Simulation summary

According to MS-B86bl, IrRhIn4 (P4/mmm, tetragonal) has a mean density of states in a window of roughly ±0.2 eV centred on EF of 0.517 states/eV per atom.
According to TM, Ta6FeP2 (P-62m, hexagonal) (sheared by +3.38% between the [1-100] and [11-20] axes) has a mean density of states in a window of roughly ±0.2 eV centred on EF of 0.690 states/eV per atom.
At the LAK level, InSn3 (I-42d) (remark: doubtful: the k-mesh, or the interpolation on it, may be too coarse) shows a mean density of states in a window of roughly ±0.2 eV centred on EF of 0.386 states/eV per atom.
At the DFT-LDA level, LaIr3Ni2 (P6/mmm, hexagonal) shows a mean density of states in a window of roughly ±0.2 eV centred on EF of 0.895 states/eV per atom.
According to HISS, SrNiSn2Ge (I4mm, tetragonal) has a mean density of states in a window of roughly ±0.2 eV centred on EF of 0.238 states/eV per atom, a GH of 40.15 GPa, a Young's modulus (Voigt–Reuss–Hill average) of 101.8 GPa, a C11 of 123.0 GPa, a C12 of 41.57 GPa and a C13 of 51.24 GPa.
At the AM05 level, Tl2WF6 (P-3m1, trigonal) (using the Tl2CrF6 cell parameters) shows a mean density of states in a window of roughly ±0.2 eV centred on EF of 1.701 states/eV per atom.
At the r2SCAN meta-GGA level, OsRuRh8 (P2/m, monoclinic) (biaxially strained by -1% in the (100) plane) (remark: doubtful: the average over energy may be far from the value at the Fermi level itself, and can even change the other way) shows a mean density of states in a window of roughly ±0.2 eV centred on EF of 1.117 states/eV per atom.
According to rSCAN, LaAuCdAs2 (P3m1) has a mean density of states in a window of roughly ±0.2 eV centred on EF of 0.024 states/eV per atom.
According to HSE06 hybrid DFT, SrRuCuZn (R3m, rhombohedral) has a mean density of states in a window of roughly ±0.2 eV centred on EF of 0.391 states/eV per atom, a GH of 25.45 GPa, a Young's modulus (Voigt–Reuss–Hill average) of 67.32 GPa, a C11 of 145.5 GPa, a C12 of 73.68 GPa and a C13 of 16.32 GPa.
According to r2SCAN meta-GGA, B2 TiRu (uniaxial strain ε = -1.5% along [111]) has a mean density of states in a window of roughly ±0.2 eV centred on EF of 0.223 states/eV per atom, an average band velocity magnitude at EF of 7.486 10⁵ m/s, a ΔE vs. the undeformed cell of 2.856 meV per atom and a uniaxial stress σ (positive in tension) of -3.835 GPa.
At the OFR2 level, Ta2Nb3Au (Cmmm, orthorhombic) shows a mean density of states in a window of roughly ±0.2 eV centred on EF of 0.954 states/eV per atom.
According to MGGAC, chromium monosilicide (P21/c, monoclinic) (under uniaxial strain of -3% in the [100] direction, other dimensions fixed) has a mean density of states in a window of roughly ±0.2 eV centred on EF of 0.514 states/eV per atom.
At the DFT (PBEsol) level, WTiCSi (R3m, rhombohedral) shows a mean density of states in a window of roughly ±0.2 eV centred on EF of 0.757 states/eV per atom and an average band velocity magnitude at EF of 3.891 10⁵ m/s.
According to WC, Nb3Al4 (Immm, orthorhombic) has a mean density of states in a window of roughly ±0.2 eV centred on EF of 0.531 states/eV per atom.
At the optB88-vdW level, Ni5Co2Sn (I4/mmm) shows a mean density of states in a window of roughly ±0.2 eV centred on EF of 1.019 states/eV per atom, a spin polarization P close to the Fermi level of -51.70 % and a largest local spin magnetic moment μ_spin of 1.605 μB.
According to r²SCAN+rVV10+SOC, Cu2SiTe3 (Imm2, orthorhombic) (P = 2 GPa) has a mean density of states in a window of roughly ±0.2 eV centred on EF of 0.109 states/eV per atom.
At the HSE06 hybrid DFT level, AlScPt2Ga2 (P-3m1, trigonal) shows a mean density of states in a window of roughly ±0.2 eV centred on EF of 0.309 states/eV per atom.
At the vdW-DF2 level, Co2Rh3Pt2 (C2/m) shows a mean density of states in a window of roughly ±0.2 eV centred on EF of 1.311 states/eV per atom, a spin polarization P close to the Fermi level of -13.14 % and a largest local spin magnetic moment μ_spin of 1.877 μB.
According to LAK, RhAlCu2 (Pmm2, orthorhombic) has a mean density of states in a window of roughly ±0.2 eV centred on EF of 0.380 states/eV per atom.
According to N12, HfCoGa2 (Cmcm, orthorhombic) (biaxially strained by +2% in the (100) plane) has a mean density of states in a window of roughly ±0.2 eV centred on EF of 0.441 states/eV per atom.
According to HSE06 hybrid DFT, In2Zr2Se3S3 (Pm, monoclinic) (biaxially strained by +2% in the (001) plane) has a mean density of states in a window of roughly ±0.2 eV centred on EF of 0.477 states/eV per atom and a mean in-plane stress σ∥ (positive = tensile) of 1.510 GPa.
According to BEEF-vdW, MnCu4S5 (I-4, tetragonal) (biaxially strained by +2% in the (001) plane) has a mean density of states in a window of roughly ±0.2 eV centred on EF of 0.513 states/eV per atom, a spin polarization P close to the Fermi level of 31.27 % and a largest local spin magnetic moment μ_spin of 1.902 μB.
At the r2SCAN meta-GGA level, MAX-phase V2GaC (uniaxial strain ε = -0.5% along [1-100]) shows a mean density of states in a window of roughly ±0.2 eV centred on EF of 0.564 states/eV per atom, a ΔE vs. the undeformed cell of 0.277 meV per atom and a uniaxial stress σ (positive in tension) of -1.514 GPa.
At the BEEF-vdW level, InNi4 (Immm) shows a mean density of states in a window of roughly ±0.2 eV centred on EF of 1.056 states/eV per atom, a spin polarization P close to the Fermi level of -50.80 % and a largest local spin magnetic moment μ_spin of 0.525 μB.
At the LAK level, RuCoIr6 (P4/mmm, tetragonal) shows a mean density of states in a window of roughly ±0.2 eV centred on EF of 1.045 states/eV per atom.
As measured, NaMnAs (P4/nmm) has an ordered moment of 4.01 μB (for Mn, at 14 K, by neutron diffraction). At the rev-vdW-DF2+SOC level, NaMnAs (P4/nmm, tetragonal) (remark: not the ground state) shows a mean density of states in a window of roughly ±0.2 eV centred on EF of 0.619 states/eV per atom, a largest local spin magnetic moment μ_spin of 1.745 μB and a max. abs. orbital moment on a single atom of 0.030 μB.
According to HSE06 hybrid DFT, MnRhNiAl (Pmmm) has a mean density of states in a window of roughly ±0.2 eV centred on EF of 0.181 states/eV per atom, a spin polarization P close to the Fermi level of 50.86 % and a largest local spin magnetic moment μ_spin of 4.063 μB.
According to DFT-LDA, Cs2Cu2CrTe4 (C2/m, monoclinic) has a mean density of states in a window of roughly ±0.2 eV centred on EF of 0.390 states/eV per atom, a spin polarization P close to the Fermi level of 17.61 % and a largest local spin magnetic moment μ_spin of 3.329 μB.
At the rVV10 level, 2H-tantalum(IV) selenide (P63/mmc, hexagonal) (uniaxial strain ε = +1.2% along [1-100]) shows a mean density of states in a window of roughly ±0.2 eV centred on EF of 0.871 states/eV per atom, a ΔE vs. the undeformed cell of 1.272 meV per atom and a uniaxial stress σ (positive in tension) of 1.487 GPa.
According to HSE06 hybrid DFT, TaCo (R-3m, rhombohedral) has a mean density of states in a window of roughly ±0.2 eV centred on EF of 0.585 states/eV per atom, a spin polarization P close to the Fermi level of -5.78 % and a largest local spin magnetic moment μ_spin of 2.211 μB.
At the HSE06 hybrid DFT level, CuGaOTe (P4/nmm, tetragonal) shows a mean density of states in a window of roughly ±0.2 eV centred on EF of 0.290 states/eV per atom.
According to DFT (PBEsol), Y3PdAg2 (P4/mmm, tetragonal) has a mean density of states in a window of roughly ±0.2 eV centred on EF of 0.779 states/eV per atom, a GH of 33.83 GPa, a Young's modulus (Voigt–Reuss–Hill average) of 89.30 GPa, a C11 of 126.2 GPa, a C12 of 60.85 GPa and a C13 of 62.59 GPa.